DFT results

Within PBEsol, tetragonal Al<sub>4</sub>YN<sub>5</sub> [I4/m] is found to have a mean atomic volume of 10 A^3/atom.
A (0 1 0)-oriented surface of monoclinic GeSiN<sub>2</sub>O [Cc] (8.5 Å film) was studied in PBEsol, where its average nearest-neighbor distance equals 1.685 angstrom, its geometric slab thickness excluding atomic radii equals 7.137 angstrom and its minimum interatomic distance equals 1.620 angstrom.
Within PBE, a Zn atom occupying a Fe lattice site (Zn<sub>Fe</sub>) in tetragonal Co<sub>3</sub>Fe<sub>2</sub> [I4/mmm] (10% Zn) is found to have a cell length a of 2.834 angstrom, a c lattice constant of 14.19 angstrom, an average nearest-neighbor distance at the 8-coordinate dopant site of 2.495 angstrom and a relative variation of the volume per atom of 0.254 %.
Within PBE, tetragonal NbTaTiC<sub>3</sub> [I4mm] is found to have an electronic DOS in a window of about ±0.2 eV centered on the Fermi energy of 0.336 states/eV per atom.
Within HSE06@PBE, the (001) surface of Ge [P43212] (8.9 Å film, hydrogen-capped) is found to have an E<sub>vac</sub> − E<sub>CBM</sub> of 3.6 eV.
A sheet of NbMoS<sub>4</sub> was studied in r2SCAN (remark: doubtful), where its electronic DOS in a window of about ±0.4 eV centered on the Fermi energy equals 0.410 states/eV per atom.
cubic Cu<sub>2</sub>Co [Fm-3m] was studied in MACE-MPA-0 (machine-learned potential), where its G<sub>Hill</sub> equals 4.11 GPa, its modulus of elasticity (Hill average) equals 12.14 GPa, its C11 equals 94.52 GPa, its C12 equals 84.78 GPa, its C44 equals 3.67 GPa and its Poisson's ratio (Voigt–Reuss–Hill average) equals 0.477.
Within r2SCAN, orthorhombic In<sub>2</sub>AlSc<sub>3</sub>Y<sub>2</sub>N<sub>8</sub> [Pmm2] is found to have a mean atomic volume of 12 A^3/atom.
Cd2Al5 [I4/mmm] was studied in PET-OMat-S (machine-learned potential), where its mean atomic volume equals 19 A^3/atom.
Within r2SCAN+D3(BJ), Ge2SnSiO8 [P1] (remark: doubtful: it includes the strain energy of another functional's geometry) is found to have a formation energy from the elements of -2.0 eV/atom.
A (1 0 0)-oriented surface of α-ThSi2-type LaSi<sub>2</sub> (6.5 Å film) was studied in PBE, where its WF equals 3.5 eV.
Within SevenNet-0 (machine-learned potential), TiO2(B) [C2/m] is found to have a mean atomic volume of 12 A^3/atom. In the lab, TiO2 (P42/mnm) shows a volume of 10.39 Å³/atom (300 K, diffraction).
Within PET-OMat-S (machine-learned potential), a neutral N vacancy (V<sub>N</sub>) (next to 1 Hf and 5 Ti) in tetragonal Ti<sub>2</sub>HfN<sub>3</sub> [I4/mmm] (30-atom cell, from the pure elements) is found to have an E<sub>f</sub> of 3.1 eV.
ZrO2 [P42/nmc] was studied in PBEsol, where its mean atomic volume equals 11 A^3/atom. In the lab, it shows a volume of 11.13 Å³/atom (diffraction).
cubic AlRu<sub>2</sub>Mo [Fm-3m] was studied in PBEsol, where its wavenumber of the lowest-lying optical phonon at the Brillouin zone centre (negative if imaginary) equals 149.3 cm⁻¹.
The (010) surface of LaSbO4 [Pbcn] (12.9 Å film) was studied in PBE0@PBE, where its computed lowest direct bandgap equals 5.172 eV.
Within r2SCAN+rVV10, a Cd atom occupying a Sc lattice site (Cd<sub>Sc</sub>) (site 1 of 2) in rhombohedral Sc<sub>3</sub>GaO<sub>6</sub> [R-3] (1 in 12) (remark: doubtful: it includes the strain energy of another functional's geometry) is found to have a substitution energy E<sub>sub</sub> of 8.7 eV.
tetragonal Sn<sub>2</sub>TaGeO<sub>8</sub> [I-42m] was studied in MACE-MPA-0 (machine-learned potential), where its maximum phonon frequency at Γ (simulation cell) equals 660.2 cm⁻¹.
Within PBE, a neutral Zn vacancy (V<sub>Zn</sub>) in zinc blende ZnS [F-43m] (32-atom cell, Zn-rich) is found to have an E<sub>f</sub> of 4.1 eV.
Within MACE-MPA-0 (machine-learned potential), a neutral Ge-on-Si antisite (site 1 of 2) in Ge3Si2C3 [P3m1] (32-atom cell, from the pure elements) is found to have an E<sub>f</sub> of 0.4 eV.
Within r2SCAN, a (11-20)-oriented surface of hexagonal Al<sub>4</sub>TiLa [P6/mmm] (4.5 Å film) is found to have a WF of 4.2 eV.
Within PBE, a (10-10)-oriented surface of rhombohedral PtRh [R-3m] (3.9 Å film) is found to have an electronic DOS in a window of about ±0.2 eV centered on the Fermi energy of 2.087 states/eV per atom.
Within SevenNet-0 (machine-learned potential), monoclinic Ti<sub>2</sub>GeO<sub>6</sub> [C2] is found to have a bulk modulus of 17 GPa.
Within PBEsol, the (010) surface of CrNb2CN2 [Imm2] (8.6 Å film) is found to have a surface energy σ of 1.4 J/m^2.
tetragonal ordered Al<sub>0.5</sub>Ga<sub>0.5</sub>Sb [P-4m2] was studied in PET-OMAD-S (machine-learned potential), where its θ<sub>D</sub> from elastic constants equals 257.1 K.
The (001) surface of Nb4AlTe8 [F-43m] (5.6 Å film) was studied in PBE, where its electronic DOS in a window of about ±0.2 eV centered on the Fermi energy equals 0.968 states/eV per atom.
Within PET-OMat-S (machine-learned potential), a neutral Hf vacancy (V<sub>Hf</sub>) in rhombohedral ZrHfCN [R3m] (28-atom cell, from the pure elements) is found to have an E<sub>f</sub> of 5.3 eV.
The (100) surface of MnFeGaBi [Pmn21] (6.2 Å film) was studied in PBE (remark: doubtful: it includes the strain energy of another functional's geometry), where its surface energy σ equals 1.0 J/m^2.
Within PBE, an Al atom occupying a Si lattice site (Al<sub>Si</sub>) in orthorhombic ordered Ge<sub>0.5</sub>Si<sub>0.5</sub>O<sub>2</sub> [Cmmm] (under +1% of biaxial strain in the (001) plane ({001} on the underlying tetragonal axes), 1 in 4) is found to have a computed largest energy gap near the Fermi level of 2.539 eV and a computed HOMO-LUMO energy gap ΔE<sub>HL</sub> of 0.000 eV.
A Si atom occupying an As lattice site (Si<sub>As</sub>) (site 2 of 4) in orthorhombic Al<sub>5</sub>GaAs<sub>6</sub> [Pmm2] (1 in 12) was studied in revPBE+D3(BJ), where its substitution energy E<sub>sub</sub> equals 1.8 eV.
Within PBEsol, hexagonal Hg<sub>3</sub>Li [P6<sub>3</sub>/mmc] is found to have an electronic DOS in a window of about ±0.4 eV centered on the Fermi energy of 0.255 states/eV per atom.
Within PW91, a (0 1 0)-oriented surface of beta-TaNO [P2<sub>1</sub>/c] (10.1 Å film) is found to have an E<sub>vac</sub> − E<sub>CBM</sub> of 2.6 eV.